Calculated properties

| compound | symmetry | case | theory | remark | result | experimental value |
|---|---|---|---|---|---|---|
| Ga₄N₃P | P4̄3m, no. 215 | on the lattice of Al4N3P | r²SCAN | - | nearest-neighbor distance averaged over all atoms 1.994 Å; mean Ga-site bond distance (CN = 4) 2.020 Å | - |
| BaNa₂S₂ (barium sodium sulfide) | P3̄m1, no. 164 | - | GGA-PBEsol | - | hole effective mass (harmonic mean over directions) 0.959 mₑ; isotropic shear modulus μ (Hill approximation) 21.23 GPa; isotropic Young's modulus in the Voigt–Reuss–Hill (VRH) scheme 53.45 GPa; elastic modulus C11 64.39 GPa; elastic modulus C12 22.57 GPa | - |
| ordered Na₀.₇₅Li₀.₂₅S | P6̄m2, no. 187 | -3% uniaxial strain along [0001], other dimensions held | GW (G0W0@PBE) | - | calculated minimum direct energy gap 2.929 eV | - |
| Ba3Hf2ZrO9 | P-3m1 | - | MACE-MPA-0 (machine-learned potential) | - | elastic modulus C44 98.66 GPa | - |
| ZnScGaO₄ (zinc scandium gallium oxide) | R3m, no. 160 | - | GGA-PBEsol | - | average volume per atom 11 Å³/atom | - |
| wurtzite AlN | P63mc | +1.5% biaxial strain in the (0001) plane, other dimensions held | MEAM (force field) | - | elastic strain energy 7.586 meV per atom; mean in-plane normal stress in the tension-positive convention 7.394 GPa | - |
| TiPtSi (titanium platinum silicide) | Pnma, no. 62 | - | LDA | - | average volume per atom 14 Å³/atom | - |
| intermetallic PtNi₃Al₄ | P4/mmm, no. 123 | - | MS2 | - | density of states within about 0.2 eV of the Fermi energy 0.409 states/eV per atom | - |
| ordered Ga₀.₂Al₀.₈N | Imm2, no. 44 | - | r2SCAN+D3(BJ) | doubtful | hole effective mass (harmonic mean over directions) 0.892 mₑ | - |
| HfSiC₂ | P3m1, no. 156 | on the lattice of GeSiC2 | GGA-PBEsol | - | calculated band-gap energy 0.0 eV | - |
| intermetallic NiAgAl₃ | P3m1, no. 156 | +3.6% biaxial strain in the (0001) plane | GGA-PBE | - | average volume per atom 17 Å³/atom | - |
| hcp cobalt | P6₃/mmc, no. 194 | - | GGA-PBEsol | - | density of states within about 0.2 eV of the Fermi energy 0.852 states/eV per atom; DOS spin polarization near E_F -62.03 %; maximum site-projected spin moment 1.552 μ_B | ordered moment = 1.71 μB (powder, for Co) |